Simulation summary

[HSEsol] orthorhombic CoFeNi5Pt (space group Pmm2): total magnetic moment per atom = 1.20 μ_B/atom
[RPA@r2SCAN] trigonal BN2Sc (space group P3m1) (remark: doubtful: it includes the strain energy of another functional's geometry): E_form = -0.70 eV/atom
[TPSS] TiMoTaC3 (space group C2/m): DOS near EF (about ±0.4 eV) = 0.393 states/eV per atom
[PBEsol] In2CaGe (space group Fm-3m): E_form = -0.16 eV/atom
[r2SCAN] zircon GdO4V: total magnetic moment per atom = 1.17 μ_B/atom
[LDA] trigonal Hf5S2Se6Te2 (space group P3m1), (0001) biaxial strain, ε = +2.4%: calculated electronic band gap = 0.00 eV
[PET-MAD-S 1.6 (machine-learned potential)] tetragonal AlAu2BaSn (space group P4/nmm), 1.5 GPa: V/N = 24.0 Å3/atom
[PET-MAD-S 1.6 (machine-learned potential)] cubic F6Fr2Pd (space group Fm-3m): arithmetic mean of the Voigt and Reuss shear moduli = 17.47 GPa, Hill Young's modulus EH = 44.81 GPa, stiffness matrix element C11 = 50.70 GPa, stiffness matrix element C12 = 26.15 GPa, stiffness matrix element C44 = 22.13 GPa, VRH Poisson's ratio = 0.282
[PET-OMat-S (machine-learned potential)] trigonal Nb2Ru (space group P-3m1): E_form = -0.21 eV/atom
[LDA] tetragonal CaCo2Ga2 (space group I4/mmm): DOS near EF (about ±0.2 eV) = 0.438 states/eV per atom
[SevenNet-l3i5 (machine-learned potential)] cubic MoO2 (space group Pa-3), +2.4% [001]/[110] shear strain: strain-induced change in total energy = 1.640 meV atom⁻¹, shear component of the stress tensor = 1.907 GPa
[MACE-MPA-0 (machine-learned potential)] trigonal Ca2MnS3 (space group P-3m1), fixed Ca2MgS3 cell: bulk elastic modulus = 64 GPa
[PBEsol] orthorhombic Ir2O8TiW (space group Cmm2), (100) biaxial strain, ε = -1%: V/N = 10.7 Å3/atom
[LDA] tetragonal AgCdCuSiTe4 (space group I-4), (001) biaxial strain, ε = +0.8%: V/N = 28.2 Å3/atom
[mTASK] trigonal MnSe (space group P-3m1), (0001) biaxial strain, ε = +2%: calculated minimum direct band gap = 3.025 eV; vs experimental value: MnSe (F-43m): band gap = 3.4 eV (film)
[LAK] cubic OPb3Si (space group Pm-3m): E_form = -0.03 eV/atom
[rev-vdW-DF2] rhombohedral AgCN (space group R3m), (11-20) biaxial strain, ε = +0.5%: V/N = 18.5 Å3/atom
[PBEsol+DMFT] W3Mo4 (space group Fmm2), +0.8% uniaxial strain along [001]: maximum long-time d-shell magnetic moment in the paramagnetic phase = 0.100 μ_B, largest unscreened (instantaneous) d-shell local moment = 1.752 μ_B, m*/m_band = 1.066
[r2SCAN] tetragonal SeSn (space group I4/m), (001) plane strained biaxially by +1.6%, remaining dimensions unchanged: effective mass of electrons = 0.52 mₑ
[HSE06] K3BAs2 (space group C2/c): lattice parameter along the a axis = 9.721 Å, lattice constant b = 9.128 Å, unit-cell edge length c = 9.137 Å, crystal density = 2.437 g cm⁻³, average nearest-neighbor distance ⟨dNN⟩ = 2.524 Å, lattice parameter β (conventional cell) = 110.9 deg; vs experimental value: density = 2.464 g/cm³ (monoclinic, calculated from X-ray cell)
[HSE06] cubic BiCaO6RaSc (space group F-43m): calculated minimum direct band gap = 3.720 eV
[LDA] trigonal AlCo2Sn2 (space group P-3m1): DOS near EF (about ±0.2 eV) = 0.326 states/eV per atom
[MS0] ZrFe2In (space group P4/mmm) (remark: doubtful): V/N = 16.6 Å3/atom
[MACE-MPA-0 (machine-learned potential)] orthorhombic Au6Ni5 (space group Immm): lowest zone-centre optic mode frequency (negative when imaginary) = 41.87 cm⁻¹